First-principles data

formula & space group & case & theory & remark & result & observed \\
\hline
PtSeTe & C2/m & substitutional sulfur impurity at the selenium site (S$_{Se}$) (site 2 of 2), sublattice concentration 1/12 & r2SCAN+D3(BJ) & - & density of states within about 0.4 eV of the Fermi level 0.303 states/eV per atom & - \\
Ge$_{5}$Si$_{2}$C & Cmm2 & substitutional arsenic impurity at the carbon site (As$_{C}$), sublattice concentration 1/4 & DFT-LDA & - & density of states within about 0.4 eV of the Fermi level 0.163 states/eV per atom & - \\
Mo$_{3}$Zn & Pm$\bar{3}$n & substitutional aluminum impurity at the zinc site (Al$_{Zn}$), sublattice concentration 1/8 & r2SCAN+SOC & - & density of states within about 0.4 eV of the Fermi level 0.619 states/eV per atom & - \\
davemaoite (CaSiO$_{3}$) & Pm$\bar{3}$m & substitutional cobalt impurity at the calcium site (Co$_{Ca}$), with 12.5% cobalt & r2SCAN meta-GGA & - & net spin moment of the cell 3 μB & - \\
Mg$_{3}$S$_{2}$Se & Immm & substitutional arsenic impurity at the sulfur site (As$_{S}$), sublattice concentration 1/18 & r2SCAN meta-GGA & - & lattice constant a 3.754 Å; lattice constant b 5.319 Å; lattice constant c 11.24 Å; mean distance from the doped site to its 6 nearest neighbours 2.697 Å; change in volume per atom 0.786 % & - \\
CdRhF6 & R-3 & neutral Cd vacancy, 32-atom cell & Hartree-Fock & doubtful & calculated widest gap near the Fermi level 8.750 eV & - \\
AuSnBi$_{2}$ & Pmmn & (100)-oriented surface, 7.8 Å thick film & DFT (PBEsol) & - & work function 4.2 eV & - \\
NiWO$_{4}$ & P2$_{1}$/c & - & r2SCAN meta-GGA & doubtful: the gap is so narrow that the bands may be crossed or inverted & calculated band gap 0.1 eV & NiWO4 (P2/c): optical gap 3.0 eV (from a Tauc plot that assumes an indirect gap, at room temperature, by optical absorption, on a platelet of compacted powder) \\
In$_{3}$SeF$_{7}$ & - & neutral fluorine vacancy (V$_{F}$) (site 1 of 3) in a sheet, 33 atoms per supercell, pure elements as reference & SevenNet-l3i5 (machine-learned potential) & - & formation energy 3.2 eV & - \\
Hf$_{4}$NbZn$_{5}$ & P4/mmm & - & r2SCAN meta-GGA & - & lattice constant a 3.323 Å; lattice constant c 15.68 Å; density 10.87 g/cm³; mean distance to the nearest neighbour 2.817 Å; shortest distance between two atoms 2.764 Å & - \\
SrRhNiGa$_{2}$ & I$\bar{4}$m2 & (100)-oriented surface, 6.2 Å thick film & r2SCAN meta-GGA & - & density of states within about 0.2 eV of the Fermi level 0.524 states/eV per atom & - \\
CdI$_{2}$ & P$\bar{3}$m1 & sheet, 4 ML & DFT-LDA & - & electron affinity 4.3 eV & - \\
SrMg$_{6}$Ge$_{2}$ & P4/mmm & substitutional arsenic impurity at the germanium site (As$_{Ge}$), sublattice concentration 1/8 & rVV10 & doubtful: it includes the strain energy of another functional's geometry & substitution energy -0.6 eV & - \\
Zn5S2SeTe2 & Cm & - & Stillinger-Weber (force field) & - & lowest optical phonon at the zone centre (negative if imaginary) 74.99 cm⁻¹ & - \\
Ba$_{3}$In$_{2}$Bi$_{4}$ & C2/m & - & DFT (PBEsol) & - & formation energy -0.7 eV/atom & - \\
ThCuAsO & P4/nmm & (100)-oriented surface, 5.9 Å thick film & DFT (PBEsol) & - & density of states within about 0.2 eV of the Fermi level 0.352 states/eV per atom & - \\